Computed values

β-Ta [P42/mnm] ((001) biaxial strain, ε = -0.5%) was studied in SevenNet-0 (machine-learned potential), where its strain energy equals 0.551 meV/atom and its mean in-plane stress σ∥ (positive = tensile) equals -0.955 GPa.
Within optB88-vdW, trigonal Pb2SeCTe5 [P3m1] (remark: doubtful: it includes the strain energy of another functional's geometry) is found to have a formation energy per atom of 0.36 eV atom⁻¹.
Within r2SCAN, cubic Nb4CN3 [Pm-3m] (remark: doubtful) is found to have a density of states within about 0.2 eV of the Fermi energy of 0.492 states/eV per atom.
Within PBEsol, monoclinic GeSi2 [C2/m] ((001) biaxial strain, ε = +1.5%) (remark: without LO-TO splitting) is found to have a highest Γ-point phonon frequency of 486 1/cm.
rhombohedral ZnCdSn2O6 [R3] was studied in PBEsol, where its a-axis length equals 5.406 angstrom, its length of lattice vector c equals 14.39 angstrom, its calculated density equals 6.993 g/cm^3 and its mean distance to the closest neighbouring atom equals 2.061 angstrom.
A sheet of SnSSe (in-plane strain: +1.2%, biaxial) was studied in PBEsol (remark: doubtful), where its CBM depth below vacuum equals 5.17 eV.
Within LDA, HfZrO4 [P-4m2] is found to have a volume per atom of 10.7 A^3/atom.
Within LDA, MnO2 [Pnnm] is found to have a density of states within about 0.2 eV of the Fermi energy of 0.357 states/eV per atom and a maximum atom-resolved spin moment of 2.141 μ_B. Experimentally, MnO2 (rutile, P42/mnm) has an ordered moment of 2.34 μB (for Mn, neutron scattering).
hexagonal CaTiN2 [P-6m2] was studied in PBEsol, where its formation energy per atom equals -1.03 eV atom⁻¹.
Within PBEsol, orthorhombic CdSbSnI [Pmmn] (with the lattice vectors of CdSbSnBr) is found to have a density of states within about 0.2 eV of the Fermi energy of 0.378 states/eV per atom.
Within PW91, trigonal NbSiC2 [P3m1] is found to have a volume per atom of 12.4 A^3/atom.
MgCdZnO3 [P21] (+3% biaxial strain in the (001) plane) was studied in r2SCAN, where its conduction-band effective mass equals 0.25 m0.